In₄BP₄Bi (Imm2, No. 44) by DFT-LDA => atomic volume 23.6 A^3/atom
MgRh₂NiC (P4/mmm, No. 123), -0.8% biaxial strain in the (110) plane by HSE => atomic volume 12.0 A^3/atom
ordered SnSe₁.₅S₀.₅ (C2, No. 5) by GGA-PBEsol => atomic volume 29.6 A^3/atom
V₂TaWGe₈ (P-1, No. 2) by optB88-vdW => atomic volume 16.0 A^3/atom
AlB2-type VB₂, +3% uniaxial strain along [0001] by HSE => atomic volume 7.8 A^3/atom; vs observed: unstrained VB2 (P6/mmm): volume = 7.93 Å³/atom (295 K, diffraction)
IrPt₂Al₂ (P-3m1, No. 164) by HSE => atomic volume 15.0 A^3/atom
FrCs₂I₃Cl₆ (C2/m, No. 12) by PET-MAD-S 1.6 (machine-learned potential) => atomic volume 35.7 A^3/atom
NbAu₃ (P4/nmm, No. 129) by r²SCAN => atomic volume 17.8 A^3/atom
Zr2SSeTe2 (P3m1), at 0.5 GPa by DFT-LDA => atomic volume 24.7 A^3/atom
In2Al3P2Sb3 (R3m) by HSE => atomic volume 27.8 A^3/atom
InPSTe₃ (P1, No. 1) by r²SCAN => atomic volume 33.5 A^3/atom
BaRhSi₂ (R-3m, No. 166) by GGA-PBEsol => atomic volume 21.2 A^3/atom